DFT results

1. PbCdF4 (P4/mmm): PBE0 computed E_g 5.26 eV
2. Sc5In2N7 (I4/mmm), biaxial ε_∥ = +2%, (110) plane: r2SCAN m_e* 0.30 mₑ
3. NiAuSn8 (C222): PBE (remark: doubtful: it includes the strain energy of another functional's geometry) ΔE_f -0.07 eV atom⁻¹
4. AlBN2 (P-6m2): HSE06 computed E_g 4.29 eV
5. Ba2TiOF6 (Cc), +1.5% uniaxial strain along [010]: PBEsol lattice parameter a 11.33 angstrom, unit-cell edge length b 9.407 angstrom, unit cell dimension c 7.174 angstrom, theoretical density 4.918 g/cm^3, avg. NN distance r_NN 2.161 angstrom, shortest Ti–neighbor distance in the first coordination shell 1.745 angstrom [experimental value: Ba2TiOF6 (Cc): a = 11.446, b = 9.304, c = 7.252 Å (diffraction structure refinement, on the paper's own axes)]
6. A15 V3Al: PBEsol theoretical density 5.563 g/cm^3, avg. NN distance r_NN 2.446 angstrom, lattice parameter a 4.752 angstrom, mean distance between the vanadium site and the 14 closest atoms 2.762 angstrom [experimental value: a = 4.829 Å (A15)]
7. quartz (silica) (P3221), biaxial ε_∥ = -0.5%, (0001) plane: PBE static relative permittivity 4.6 [experimental value: unstrained SiO2 (quartz, P3121): static permittivity 4.52]
8. ordered Mg0.4Zn0.6O (Cm), biaxial ε_∥ = -1%, (001) plane: r2SCAN E(ε) − E(0) 1.145 meV/atom, average in-plane stress (tensile positive) -1.450 GPa
9. Ir2Co5Ni (C2/m): MACE-MPA-0 (machine-learned potential) B_0 237 GPa
10. ordered HfS0.25Se1.75 (P3m1), biaxial ε_∥ = +2%, (0001) plane: rev-vdW-DF2 E(ε) − E(0) 8.032 meV/atom, average in-plane stress (tensile positive) 2.588 GPa
11. ScNiP (F-43m): MACE-MPA-0 (machine-learned potential) (remark: without LO-TO splitting) maximum zone-center phonon frequency (no LO-TO splitting) 291 1/cm
12. TiTaNi2Al4 (Pmm2), +2.25% shear deformation between [001] and [010]: PBE total DOS at the Fermi energy 0.640 states/eV per atom
13. indium monosulfide (Pnnm), biaxial ε_∥ = +1.2%, (100) plane: MACE-MPA-0 (machine-learned potential) (remark: doubtful: it relaxed to a cell whose proportions differ from the given one's by over 8%) cell volume per atom 25.0 Å³/atom [experimental value: unstrained InS (Pnnm): volume 23.29 Å³/atom (diffraction)]
14. La3ScAg4 (Im-3m): optB88-vdW (remark: doubtful: it includes the strain energy of another functional's geometry) ΔE_f -0.26 eV atom⁻¹
15. Li2AlPTe (P4/mmm): PBEsol B_0 47 GPa
16. Ca2InSb (Amm2): PBE average DOS within approximately ±0.2 eV of the Fermi level 0.674 states/eV per atom, average Fermi velocity 3.621 10⁵ m/s